Calculated properties

NbCo (Pmma) / DFT-r2SCAN / lattice constant a: 4.350 Å / lattice constant b: 2.726 Å / lattice constant c: 4.693 Å / density: 9.061 g/cm³ / mean distance to the nearest neighbour: 2.587 Å / shortest distance from Co to another atom: 2.587 Å
carbon dioxide (Cmce) / r2SCAN+rVV10 (remark: doubtful) / lattice constant a: 5.285 Å / lattice constant b: 4.757 Å / lattice constant c: 6.432 Å
Fe4TiSi3 (P4/mmm), +2% biaxial strain in the (001) plane / DFT-r2SCAN / lattice constant a: 4.005 Å / lattice constant c: 5.497 Å / density: 6.695 g/cm³ / mean distance to the nearest neighbour: 2.415 Å / shortest distance from Ti to its first shell of neighbours: 2.458 Å / longest distance from Ti to its first shell of neighbours: 2.458 Å
Sc2Cu2In (P4/mbm) / DFT-r2SCAN / lattice constant a: 7.229 Å / lattice constant c: 3.437 Å / density: 6.135 g/cm³ / mean distance to the nearest neighbour: 2.675 Å
VNbCN (C2/m), at 12 GPa / DFT-r2SCAN / lattice constant a: 10.03 Å / lattice constant b: 3.013 Å / lattice constant c: 5.218 Å / density: 7.270 g/cm³ / mean distance to the nearest neighbour: 2.052 Å / shortest distance from Nb to its first shell of neighbours: 2.083 Å
C17H22B10 (P-1), at 2 GPa / r2SCAN+D3(BJ) / lattice constant a: 6.474 Å / lattice constant b: 11.37 Å / lattice constant c: 12.01 Å / density: 1.403 g/cm³ / mean distance to the nearest neighbour: 1.162 Å / shortest distance from H to its first shell of neighbours: 1.076 Å [experiment: C17H22B10 (P-1): a = 6.971, b = 11.76, c = 12.98 Å (single crystal, 293 K, single-crystal X-ray diffraction, on the paper's own axes)]
Pt4Ag3Sn (I4/mmm), -2.4% biaxial strain in the (110) plane / DFT-r2SCAN / lattice constant a: 4.156 Å / lattice constant c: 15.04 Å / density: 15.65 g/cm³ / mean distance to the nearest neighbour: 2.788 Å / shortest distance from Ag to its first shell of neighbours: 2.778 Å / longest distance from Ag to its first shell of neighbours: 3.019 Å
TiSiGe (P2/c), -1.5% biaxial strain in the (010) plane / DFT-r2SCAN / lattice constant a: 4.802 Å / lattice constant b: 8.692 Å / lattice constant c: 4.798 Å / density: 5.662 g/cm³ / mean distance to the nearest neighbour: 2.539 Å / shortest distance from Ti to its first shell of neighbours: 2.545 Å